compound & symmetry & system & experiment & theory & remark & average volume per atom [Å3/atom] \\
\hline
cubic Au & Im-3m, cubic & - & Au (Fm-3m): volume = 16.88 Å³/atom (293 K, diffraction) & EAM (force field) & - & 17 \\
monoclinic PdPtGe$_{2}$S$_{4}$Se$_{2}$ & Cm, monoclinic & - & - & rVV10 & - & 23 \\
rock-salt MgSe & - & -1.2% strain applied along the [001] axis & - & PET-OMat-S (machine-learned potential) & - & 21 \\
monoclinic HfZr$_{2}$TiO$_{8}$ & Pm, monoclinic & - & - & GGA-PBEsol & - & 20 \\
monoclinic YIn$_{2}$GaN$_{4}$ & Pm, monoclinic & - & - & r²SCAN & - & 15 \\
orthorhombic Mn$_{5}$Hg$_{2}$S$_{6}$Se & Imm2, orthorhombic & - & - & GGA-PBEsol & not the ground state & 23 \\
cubic WFeCoSi & F-43m, cubic & - & - & r²SCAN & - & 12 \\
Ca2PbCl6 & C2/m & - & - & LDA & - & 25 \\
orthorhombic GaAlB$_{2}$N$_{4}$ & Amm2, orthorhombic & (001) plane strained biaxially by -1.5% & - & GGA-PBEsol & - & 8 \\
In3GaS6 & R3 & - & - & HSE & - & 21 \\
rhombohedral Mg$_{2}$Cd$_{2}$HgTe$_{5}$ & R3m, rhombohedral & - & - & GGA-PBEsol & - & 34 \\
monoclinic Cu$_{4}$Hg$_{2}$SiGeS$_{8}$ & Pm, monoclinic & +1% strain applied along the [100] axis & - & HSE & - & 20 \\
wurtzite GaP & P6$_{3}$mc, hexagonal & (10-10) plane strained biaxially by -1.5% & unstrained GaP (F-43m): volume = 20.24 Å³/atom (diffraction) & r2SCAN+D3(BJ)-ATM & - & 20 \\
monoclinic Sr$_{6}$CuN & C2/m, monoclinic & - & - & PET-MAD-S 1.6 (machine-learned potential) & - & 39 \\
CaGeP2O8 & C2/m & - & CaGeP2O8 (C2/c): volume = 11.48 Å³/atom (293 K, diffraction) & GGA-PBEsol & - & 12 \\
tetragonal CaHfZrIr$_{2}$ & I-4m2, tetragonal & - & - & GGA-PBEsol & - & 22 \\
rhombohedral Ta$_{2}$Cr$_{3}$Mn & R-3m, rhombohedral & - & - & HSEsol & - & 13 \\
trigonal BeCd$_{2}$SeTe$_{2}$ & P3m1, trigonal & - & - & GGA-PBEsol & - & 28 \\
tetragonal Ti$_{2}$VPt & P4/mmm, tetragonal & - & - & HSE & - & 15 \\
tetragonal LiAu & P4/mmm, tetragonal & (3,3) superlattice & - & r²SCAN & - & 17 \\
rhombohedral NbAl$_{3}$ & R-3m, rhombohedral & - & - & r²SCAN & - & 16 \\
MoCo3 & I4/mmm & - & MoCo3 (P63/mmc): volume = 11.69 Å³/atom (diffraction) & r²SCAN & doubtful & 11 \\
tetragonal MoPt$_{2}$Ag & P4/mmm, tetragonal & - & - & GGA-PBEsol & - & 15 \\
cubic AuCu$_{4}$Sb & F-43m, cubic & - & - & LDA & - & 14 \\